{"compound": "double perovskite Ba2MnMoO6", "system": "ion: O, by: vacancy, directions: 3", "method": "a learned potential (on structures that it relaxed and DFT didn't)", "O vacancy migration barrier for 3D diffusion (machine-learning potential) [eV]": 1.33}
{"compound": "Ca4Mg3H14", "space_group": "P-62m, hexagonal", "method": "r2SCAN meta-GGA", "high-frequency dielectric constant ε_∞ (r2SCAN)": 4.02}
{"compound": "Zr2Fe3Si", "space_group": "Cmcm", "method": "r2SCAN meta-GGA", "magnetic moment per atom [μB/atom]": 0.00}
{"compound": "Mg4HgS5", "space_group": "R3m", "method": "a calculation of effective masses (r2SCAN on HSE06's structure, without spin-orbit coupling)", "electron DOS mass [m0]": 0.31, "hole density-of-states effective mass [m0]": 2.35, "average effective mass of holes [m0]": 1.06, "minimum CB to CB+1 separation ΔE_min around the CBM [eV]": 1.50, "lightest principal electron mass [m0]": 0.22, "electron effective mass in the heaviest direction [m0]": 0.74}
{"compound": "Li3LaPd2", "space_group": "C2/m", "system": "(100) surface", "method": "r2SCAN meta-GGA", "electron work function [eV]": 3.17}
{"compound": "Zr2Ti2GaC3", "space_group": "P63/mmc, hexagonal", "system": "Cl_{i}", "method": "r2SCAN meta-GGA", "change in total magnetic moment of the cell on adding one Cl atom [Bohr magnetons]": 0.00}
{"compound": "Zr5TaSi4 (120) surface", "space_group": "P4/m, tetragonal", "method": "r2SCAN+rVV10", "surface energy γ [J/m2]": 2.56}
{"compound": "Bi3V16O32", "space_group": "P1", "method": "r2SCAN+U", "G [GPa]": 64, "E-modulus [GPa]": 169}
{"compound": "γ-Y2Si2O7", "space_group": "P21/c, monoclinic", "method": "r2SCAN meta-GGA", "calculated bandgap energy [eV]": 5.61}
{"compound": "B20 MnSi", "space_group": "P213", "method": "r2SCAN meta-GGA", "bulk modulus B [GPa]": 189, "expt.": "bulk modulus = 164 GPa"}
{"compound": "Pd2Sb", "space_group": "I4/mmm, tetragonal", "method": "r2SCAN meta-GGA", "calculated density [g/cm3]": 10.69, "decomposition energy ΔE_d (compound minus competing phases) [meV/atom]": 74, "cohesive energy E_c [eV atom⁻¹]": 3.95, "total DOS at the Fermi energy [per eV per atom]": 0.37, "expt.": "Pd2Sb (naldrettite, Cmc21): density = 10.694 g/cm³ (calculated from X-ray cell)"}
{"compound": "Ba5Bi3O (010) surface", "space_group": "Pnma, orthorhombic", "method": "the study of adsorption in HSE06 (starting from r2SCAN's structures)", "HSE06 adsorption energy of H [eV]": -0.502}
{"compound": "ordered Hg0.75Cd0.25Se", "space_group": "Pmn21, orthorhombic", "method": "r2SCANh", "calculated smallest direct band-gap energy E_g,dir [eV]": 0.28, "calculated density [g/cm3]": 7.34, "decomposition energy ΔE_d (compound minus competing phases) [meV/atom]": 6}
{"compound": "La2PBr2", "space_group": "P-3m1, trigonal", "method": "vdW-DF3-opt2", "formation energy per atom [eV atom⁻¹]": -1.86}
{"compound": "MgCoGa2", "space_group": "Cmcm, orthorhombic", "method": "r2SCAN meta-GGA", "calculated bandgap energy [eV]": 0.00}
{"compound": "Ti2SiC MAX phase", "system": "S_{i}", "method": "r2SCAN meta-GGA", "remark": "with the framework broken", "binding energy of a single interstitial S atom [eV]": -0.92}
{"compound": "ordered Hf0.25Ti0.75", "space_group": "P63/mmc, hexagonal", "method": "r2SCAN, with faces that a learned potential relaxed and DFT didn't", "energy of formation of a 5 nm nanocrystal based on surface slabs optimised with an ML potential instead of DFT [eV atom⁻¹]": 0.351}
{"compound": "OsB", "space_group": "P-6m2", "method": "r2SCAN meta-GGA", "formation energy per atom [eV atom⁻¹]": -0.26}
{"compound": "LaSbS3", "space_group": "P21/c, monoclinic", "method": "r2SCAN meta-GGA", "formation energy per atom [eV atom⁻¹]": -1.38}
{"compound": "In2(CN2)3", "space_group": "R-3c", "method": "r2SCAN+rVV10", "bulk modulus B [GPa]": 81}
{"compound": "WO3", "space_group": "Pm-3m", "system": "no spin", "method": "r2SCAN meta-GGA", "formation energy per atom [eV atom⁻¹]": -2.27, "expt.": "WO3 (ReO3 type, Pm-3m): formation enthalpy = -843 kJ/mol"}
{"compound": "Pd3Ge2", "space_group": "Cmcm, orthorhombic", "method": "r2SCAN meta-GGA", "magnetic moment per atom [μB/atom]": 0.00}
{"compound": "ZnFeGe2O6", "space_group": "C2/c, monoclinic", "method": "r2SCAN+U", "calculated density [g/cm3]": 5.32, "decomposition energy ΔE_d (compound minus competing phases) [meV/atom]": 26}
{"compound": "ordered Mg0.75Zn0.25S", "space_group": "I-42m, tetragonal", "system": "start: r²SCAN", "method": "G₀W₀@r2SCAN", "smallest vertical quasi-particle gap at the G₀W₀ level with an r²SCAN reference [eV]": 5.04, "ΔE_g (direct minus fundamental, G0W0 from r²SCAN) [eV]": 0.00}
{"compound": "Ta2Cu", "space_group": "I4/mcm", "system": "(101) surface", "method": "r2SCAN meta-GGA", "surface energy γ [J/m2]": 2.81}
{"compound": "CuMg2InSe4", "space_group": "Pmn21", "method": "derived from a search for surface states (r2SCAN)", "bulk bandgap retention at the surface with a semilocal functional [%]": 97}
{"compound": "Li16Tl15MgZn16S32", "space_group": "P1, triclinic", "method": "r2SCANh", "remark": "the magnetic order is undecided", "largest atomic magnetic moment [Bohr magnetons]": 0.12, "magnetic polarization J [T]": 0.01}
{"compound": "NiAs-type PtSn", "space_group": "P63/mmc", "method": "r2SCAN+rVV10", "calculated density [g/cm3]": 12.99, "decomposition energy ΔE_d (compound minus competing phases) [meV/atom]": -83, "cohesive energy E_c [eV atom⁻¹]": 5.41, "total DOS at the Fermi energy [per eV per atom]": 0.34, "expt.": "density = 13.18 g/cm³ (niggliite, nickeline group)"}
{"compound": "langasite-type La3Ga5ZrO14", "method": "r2SCAN with spin-orbit coupling, ΔSCF scaled to measurement", "A-band excitation energy of Bi(III) [eV]": 4.296}
{"compound": "tau-Co20Al3B6", "method": "DFT (PBEsol)", "volume [Å^3/atom]": 9.5}
{"compound": "HgZnAsBr", "space_group": "Pmma, orthorhombic", "method": "HSE06 hybrid DFT", "calculated smallest direct band-gap energy E_g,dir [eV]": 2.43, "bandgap calculated with spin–orbit coupling (SOC) [eV]": 2.30}
{"compound": "Sr3Bi2Se6", "space_group": "R-3m", "method": "HSE06 hybrid DFT", "calculated smallest direct band-gap energy E_g,dir [eV]": 1.24}